- Fe$_2$Ni [C2/m], +0.5% biaxial strain in the (001) plane: DFT-PBEsol D(E) averaged from about 0.2 eV below to about 0.2 eV above E$_F$ 0.954 states/eV per atom, degree of spin polarisation around E$_F$ -11.73 %, maximum site-projected spin moment 2.472 Bohr magnetons, energy difference ΔE with respect to the unstrained lattice 0.353 meV atom⁻¹, average in-plane stress (σ$_{xx}$ + σ$_{yy}$)/2 (tensile > 0) 0.992 GPa
- αII-VPO$_5$: DFT-PBEsol E$_{form}$ -2.33 eV atom⁻¹; vs lab value: VPO5 (phase not stated): formation enthalpy -1658.5 kJ/mol, or -2.4556 eV/atom (298 K)
- Sb [I4$_1$/amd]: PET-MAD-S 1.6 (machine-learned potential) average volume per atom 28.8 A^3/atom; vs lab value: Sb (R-3m): volume 30.14 Å³/atom (diffraction)
- 6H-ZnS, +1.6% biaxial strain in the (0001) plane: HSE06@PBE calculated E$_g$ 3.24 eV; vs lab value: unstrained ZnS (6H, P63mc): band gap 3.84 eV
- Ga$_2$BP$_3$ [Imm2]: PBE0@PBE calculated minimum direct band gap 2.639 eV
- Pb$_5$C$_3$Ge$_2$ [P3m1]: DFT-r2SCAN D(E) averaged from about 0.2 eV below to about 0.2 eV above E$_F$ 0.207 states/eV per atom
- beta′-MoO$_3$: HSE06@PBE calculated minimum direct band gap 3.192 eV; vs lab value: MoO3 (orthorhombic alpha-MoO3, Pnma): smallest direct gap 3.2 eV (nanostructure, diffuse reflectance spectroscopy)
- Sb2Te3 [Pnma]: PET-OMAD-S+D3(BJ) (machine-learned potential) bulk modulus B 37 GPa; vs lab value: Sb2Te3 (R-3m): bulk modulus 30.2 GPa (powder, high-pressure X-ray diffraction)
- PdAg$_3$Cu$_2$Sn$_2$ [Pm], +1% biaxial strain in the (100) plane: DFT-PBEsol D(E) averaged from about 0.2 eV below to about 0.2 eV above E$_F$ 0.323 states/eV per atom, energy difference ΔE with respect to the unstrained lattice 1.434 meV atom⁻¹, average in-plane stress (σ$_{xx}$ + σ$_{yy}$)/2 (tensile > 0) 1.466 GPa
- Ba$_3$Pb$_2$O$_7$ [I4/mmm]: DFT-PBEsol E$_{form}$ -1.95 eV atom⁻¹
- Ce$_2$Al$_2$GeSi [Imm2], -1% uniaxial strain along [001]: MACE-MPA-0 (machine-learned potential) energy difference ΔE with respect to the unstrained lattice 0.962 meV atom⁻¹, uniaxial tensile stress (negative in compression) -1.413 GPa
- K$_2$PtH$_4$ [I4/mmm], -0.8% uniaxial strain along [100]: HSE06@PBE calculated minimum direct band gap 3.855 eV